DFT results

At the GFN1-xTB (tight binding) level, Al4PAs3 (space group R3m) (remark: without LO-TO splitting) shows a highest Γ-point phonon frequency of 414 cm⁻¹.
At the GGA-PBE level, Mn2CoAgSb2 (space group R3m, #160) (at the lattice parameters of Mn2CoCuSb2) shows a magnetic moment per atom of 1.33 μ_B/atom.
According to RPBE, Nb3VSe8 (space group P3m1, #156) (sheared by +3.38% between the [0001] and [1-100] axes) has a calculated VBM–CBM gap of 0.00 eV.
According to r2SCAN+rVV10, NbMoN2 (space group Imm2, #44) ((001) biaxial strain, ε∥ = +3%, ε⊥ = 0) has a density of states N(E) averaged over approximately EF ± 0.2 eV of 0.382 states/eV per atom.
At the GGA-PBEsol level, SnSi3 (space group P3m1) (+2.4% uniaxial strain along [1-100]) shows a volume per atom of 23.6 Å³/atom.
According to DFT-LDA, SnGe3 (space group P3m1, #156) (+1% strain applied along the [0001] axis) has an average strain perpendicular to the loading direction of -0.210 %.
At the r2SCAN meta-GGA level, CsCuMnF5 (space group Imma, #74) shows a largest single-site spin moment (m_max) of 4.490 μB.
According to rev-vdW-DF2, TaMoSe2Te2 (space group P3m1, #156) ((0001) biaxial strain, ε∥ = +2.4%, ε⊥ = 0) has a mean NN distance of 2.661 Å, a shortest Te–X distance (X in the first shell) of 2.752 Å and a maximum first-shell bond length around tellurium of 2.810 Å.
According to GGA-PBEsol, MgGa2GeN4 (space group I-4) (-0.75% biaxial strain in the (001) plane) has a lattice parameter a of 4.470 Å, a lattice parameter c of 9.172 Å, a mass per unit volume of 5.299 g/cc, a mean NN distance of 1.915 Å, a shortest Ge–X distance (X in the first shell) of 1.876 Å and a maximum first-shell bond length around germanium of 1.876 Å.
At the GGA-PBEsol level, Ta4Ru2N3 (space group C2/m, #12) shows a volume per atom of 12.5 Å³/atom.
At the GGA-PBEsol level, nickel monoboride (space group Pm-3m, #221) shows a volume per atom of 7.7 Å³/atom. In experiments on NiB (Cmcm), the volume is 8.02 Å³/atom (diffraction).
At the r2SCAN meta-GGA level, SnGeSi2O8 (space group Cmm2) (-2% biaxial strain in the (001) plane) shows a lattice parameter a of 6.001 Å, a unit-cell parameter b of 6.141 Å, a lattice parameter c of 5.827 Å, a mass per unit volume of 5.808 g/cc, a mean NN distance of 1.807 Å and a shortest O–X distance (X in the first shell) of 1.768 Å.
At the PET-OMat-S (machine-learned potential) level, NiCd3 (space group Pm-3m, #221) shows an E_form of 0.07 eV atom⁻¹.
At the HSE06 hybrid DFT level, a 2D sheet of cadmium chloride (biaxial strain ε∥ = +1.6%) shows an ionisation energy of 8.91 eV.
At the GGA-PBEsol level, Sr2ZrSnO6 (space group I4/m, #87) (at the lattice parameters of Sr2TiSnO6) shows a mean NN distance of 2.111 Å and an average Zr-site bond length (6 nearest neighbors) of 2.032 Å.
At the rev-vdW-DF2 level, MoSSe (space group P-6m2) (+3% uniaxial strain along [11-20]) shows a calculated min. direct gap of 0.702 eV.
According to MACE-MPA-0 (machine-learned potential), Hf3Ta2Al3 (space group P6_3/mcm, #193) has a wavenumber of the lowest-lying optical phonon at the Brillouin zone centre (negative if imaginary) of 25.62 cm⁻¹.
According to r2SCAN meta-GGA, Cd3BiNAs2 (space group P-6m2, #187) (P = 1.5 GPa) has a volume per atom of 25.9 Å³/atom.
At the r2SCANh level, TiSi3O8 (space group Cmmm) shows a calculated VBM–CBM gap of 3.20 eV.
At the EAM (force field) level, Co10NiCu (space group P3m1, #156) (-0.8% equibiaxial strain in (0001)) shows a volume per atom of 11.0 Å³/atom.
At the HSE06 hybrid DFT level, 3C-SiC (space group F-43m) (+3% biaxial strain in the (111) plane) shows a calculated VBM–CBM gap of 2.07 eV. As measured, unstrained SiC (β, sphalerite, F-43m) has a band gap of 2.3 eV (298 K).
At the r2SCAN meta-GGA level, HfSi3O8 (space group Fmm2) shows an E_form of -3.15 eV atom⁻¹.
According to PBE+U, MnV2As2O10 (space group Fdd2) has a lattice parameter a of 11.61 Å, a unit-cell parameter b of 16.99 Å and a lattice parameter c of 7.417 Å.
According to GGA-PBEsol, Ga (space group Cmce) (-3.6% biaxial strain in the (001) plane) has a volume per atom of 18.6 Å³/atom. When unstrained Ga (Cmce) is measured, the volume is 19.47 Å³/atom (diffraction).
According to GGA-PBEsol, BaCd2Sb2 (space group Cmc2_1, #36) (at the lattice parameters of BaCa2Sb2) (remark: doubtful) has a density of states N(E) averaged over approximately EF ± 0.2 eV of 0.119 states/eV per atom.
At the PET-OMat-S (machine-learned potential) level, SnGeTe4 (space group P-3m1, #164) (remark: doubtful: it includes the strain energy of another functional's geometry) shows an E_form of -0.05 eV atom⁻¹.
At the r2SCAN meta-GGA level, Rh2Sb (space group Fm-3m, #225) shows a mass per unit volume of 10.10 g/cc, a mean NN distance of 2.596 Å, a lattice parameter a of 5.995 Å and an average Sb-site bond length (8 nearest neighbors) of 2.596 Å.
At the PET-OMat-S (machine-learned potential) level, KSrAu2Al2 (space group Cm, #8) shows a volume per atom of 25.2 Å³/atom.
According to DFT-LDA, corundum-type In2O3 (space group R-3c) (-1% biaxial strain in the (0001) plane) has a calculated VBM–CBM gap of 1.12 eV. Experiment gives unstrained In2O3 (corundum type, R-3c) a band gap of 3.0 eV (approximate).
According to MACE-MPA-0 (machine-learned potential), NiSnS2 (space group P-3m1, #164) has a wavenumber of the lowest-lying optical phonon at the Brillouin zone centre (negative if imaginary) of 41.75 cm⁻¹.
At the GGA-PBE level, hafnium monosilicide (space group P6_3/mmc, #194) (P = 3 GPa) shows a change in cell volume of -2.583 %.
At the GGA-PBEsol level, fcc platinum shows a C44 of 81.09 GPa, a Poisson's ratio νH in the Hill approximation of 0.391, a vL (polycrystal) of 4.215 km/s, an isotropic aggregate VS of 1.782 km/s and a Debye temperature from elastic constants of 243.4 K. In experiments on it, the C44 is 73.4 GPa (single crystal, 300 K, inelastic X-ray scattering), the Poisson's ratio is 0.39 (fcc, 293 K), the longitudinal speed of sound is 4.08 km/s (ultrasonic), the transverse speed of sound is 1.67 km/s (polycrystal, 293 K) and the Debye temperature is 225 K (average value).